Benchmark for C8H6Cl4CuN4 (P21/c)

Volume
- calculated, r2SCAN+rVV10: 12.28 Å³/atom
- experiment: 12.70 Å³/atom (123 K, diffraction)